{"compound": "PtICl", "space_group": "No. 7", "method": "r2SCAN+rVV10", "volume per atom [A^3/atom]": 26.9}
{"compound": "beryllium carbonate", "space_group": "No. 19", "method": "HSE06", "computed E_g (direct) [eV]": 8.06}
{"compound": "argentic oxide", "space_group": "No. 148", "method": "r²SCAN", "computed electronic band gap [eV]": 0.00, "experiment": "AgO (P21/c): band gap = 1.1 eV (upper end of a quoted experimental range)"}
{"compound": "silver(I) nitrite", "space_group": "No. 44", "method": "optB86b-vdW", "calculated density [g/cm^3]": 4.74, "decomposition energy ΔE_d (compound minus competing phases) [meV/atom]": 88, "experiment": "density = 4.453 g/cm³ (orthorhombic, 299 K)"}
{"compound": "MgPa2O6", "space_group": "No. 136", "method": "PBE", "calculated density [g/cm^3]": 7.44, "decomposition energy ΔE_d (compound minus competing phases) [meV/atom]": 3, "energy of cohesion [eV atom⁻¹]": 7.16}
{"compound": "Ba(OH)2·H2O", "space_group": "No. 26", "method": "r²SCAN", "modulus of rigidity [GPa]": 18, "Young's modulus E [GPa]": 46}
{"compound": "CsNa2Pb2Cl7", "space_group": "No. 139", "method": "PBEsol", "calculated density [g/cm^3]": 3.84}
{"compound": "α-BIBO", "method": "G0W0 with the Bethe-Salpeter equation (from r2SCAN)", "remark": "estimated for the indirect exciton, with the direct one at 5.92 eV", "computed G0W0+BSE optical gap [eV]": 5.30, "experiment": "band gap = 4.55 eV (single crystal)"}
{"compound": "manganic oxide", "space_group": "No. 148", "method": "r2SCAN+U", "calculated density [g/cm^3]": 4.95, "decomposition energy ΔE_d (compound minus competing phases) [meV/atom]": -9, "total DOS at the Fermi energy [per eV per atom]": 0.24, "experiment": "Mn2O3 (bixbyite, Tl2O3 type, Ia-3): density = 5.032 g/cm³ (298 K, X-ray density)"}
{"compound": "YTa4Fe8", "space_group": "No. 191", "method": "r²SCAN", "volume per atom [A^3/atom]": 14.6}
{"compound": "Hf3Zr3N", "space_group": "No. 157", "method": "r²SCAN", "formation energy [eV atom⁻¹]": -0.58}
{"compound": "HgMnZrF6", "space_group": "No. 216", "method": "r2SCAN+U", "computed E_g (direct) [eV]": 2.90}
{"compound": "Ca5Ni9Sn2B2", "space_group": "No. 187", "method": "r²SCAN", "calculated density [g/cm^3]": 5.93, "decomposition energy ΔE_d (compound minus competing phases) [meV/atom]": 65, "energy of cohesion [eV atom⁻¹]": 4.30, "total DOS at the Fermi energy [per eV per atom]": 0.82}
{"compound": "GaZr4Se8", "space_group": "No. 216", "method": "PBE", "calculated density [g/cm^3]": 5.43, "decomposition energy ΔE_d (compound minus competing phases) [meV/atom]": 47, "energy of cohesion [eV atom⁻¹]": 4.93, "total DOS at the Fermi energy [per eV per atom]": 0.49}
{"compound": "double perovskite LiBa2ReO6", "method": "PBE", "volume per atom [A^3/atom]": 13.7}
{"compound": "AgHgVO4", "space_group": "No. 74", "system": "element: Ag", "method": "r2SCAN+U", "average binding energy of the Ag atoms [eV atom⁻¹]": 1.40, "Ag-induced volumetric strain with respect to the empty framework [%]": 28.4, "energy above the convex hull of competing phases for the host emptied of all silver [meV/atom]": 189}
{"compound": "Eu2AlTaO6", "space_group": "No. 225", "method": "r2SCAN+U, with Eu²⁺ and U = 5 eV", "position of the lowest unoccupied 4f level (r2SCAN+U) [eV]": 12.5, "energy position of the topmost occupied 4f state from r²SCAN+U [eV]": 1.8}
{"compound": "Zn2NBr", "space_group": "Pna21", "method": "r2SCAN+rVV10", "computed E_g (direct) [eV]": 2.49, "experiment": "band gap = 3.28 eV"}
{"compound": "Na2WO4", "space_group": "C2/c", "method": "PBE", "formation energy [eV atom⁻¹]": -2.09, "experiment": "Na2WO4 (Fd-3m): formation enthalpy = -370.2 kcal/mol, or -2.293 eV/atom (298 K)"}
{"compound": "Lu3Pt5Al6", "space_group": "No. 71", "system": "compare: mixture", "method": "PBE against the same mixture", "ΔE_PBE vs. competing-phase mixture [meV/atom]": -3}
{"compound": "SrAlGe", "space_group": "No. 187", "method": "r²SCAN", "calculated density [g/cm^3]": 4.07, "decomposition energy ΔE_d (compound minus competing phases) [meV/atom]": -2, "energy of cohesion [eV atom⁻¹]": 3.65, "total DOS at the Fermi energy [per eV per atom]": 0.39}
{"compound": "Tl3CrBrCl4", "space_group": "No. 127", "method": "r2SCAN+U+rVV10", "computed E_g (direct) [eV]": 2.40}
{"compound": "CoCr3S6", "space_group": "No. 146", "method": "r²SCAN", "formation energy [eV atom⁻¹]": -0.86}
{"compound": "Mn3Br7", "space_group": "No. 2", "method": "r2SCAN+U+rVV10", "calculated density [g/cm^3]": 4.41, "decomposition energy ΔE_d (compound minus competing phases) [meV/atom]": 68, "total DOS at the Fermi energy [per eV per atom]": 0.19}
{"compound": "manganese monotelluride", "space_group": "No. 62", "method": "r2SCAN+rVV10", "largest atom-resolved magnetic moment [Bohr magnetons]": 4.28, "saturation magnetization [T]": 0.00, "magnetic energy difference ΔE = E_other − E_FM (lowest-energy other order) [meV per magnetic atom]": -195.9, "experiment": "MnTe (NiAs type, P63/mmc): ordered moment = 5 μB (for Mn)"}
{"compound": "SrCrHO2", "space_group": "No. 123", "method": "r²SCAN", "largest atom-resolved magnetic moment [Bohr magnetons]": 2.12, "saturation magnetization [T]": 0.00, "magnetic energy difference ΔE = E_other − E_FM (lowest-energy other order) [meV per magnetic atom]": -186}
{"compound": "Mn2VSbO6", "space_group": "No. 1", "method": "r2SCAN+U", "total magnetic moment per atom [μB per atom]": 0.20}
{"compound": "NaNbB4", "space_group": "P6/mmm", "method": "PBE", "formation energy [eV atom⁻¹]": -0.37}
{"compound": "CuMg2BSe4", "space_group": "No. 7", "method": "r2SCAN+rVV10", "formation energy [eV atom⁻¹]": -0.77}
{"compound": "diiron triselenide", "space_group": "No. 12", "method": "r²SCAN", "computed electronic band gap [eV]": 0.59}
{"compound": "TlF2", "space_group": "P21/c", "method": "r2SCAN+rVV10", "compression modulus [GPa]": 38}
{"compound": "NbSeBr", "space_group": "No. 11", "method": "r2SCAN+rVV10", "volume per atom [A^3/atom]": 23.6}